| crystal | space group | theory | remark | result | lab value |
|---|---|---|---|---|---|
| TlZnDy | P6₃/mmc, no. 194 | r2SCAN+D3(BJ)-ATM | - | magnetic moment 1.7 μB/atom | - |
| YLaO₃ | P3m1, no. 156 | DFT-PBEsol | - | formation energy -3.5 eV/atom | - |
| IrNa₂O₃ | C2/m, no. 12 | DFT-PBEsol | - | lattice constant a 5.465 Å; lattice constant b 9.436 Å; lattice constant c 5.557 Å; density 7.039 g/cm³; mean distance to the nearest neighbour 2.113 Å; β of the conventional cell 109.5 ° | a = 5.427, b = 9.395, c = 5.614 Å (monoclinic honeycomb, single crystal, x-ray diffraction, on the paper's own axes) |
| NbSiC₂ | P4̄m2, no. 115 | rVV10 | doubtful: it includes the strain energy of another functional's geometry | formation energy 0.2 eV/atom | - |